DFT results

compound, symmetry, case, functional, remark, vacuum work function [eV], lab value
TiAu2, I4/mmm, "(001) surface, 8.5 Å film", PBE, doubtful, 4.9, -
hcp scandium, -, "(10-10) face, film thickness 11.4 Å", PBE, -, 3.6, Sc (P63/mmc): work function 3.5 eV
orthorhombic PdSi2Ti, No. 31, "(010) face, film thickness 11.8 Å", PW91, -, 4.6, -
fluorite-type scandium dihydride, No. 225, "(110) face, film thickness 8.4 Å", LDA, -, 2.6, -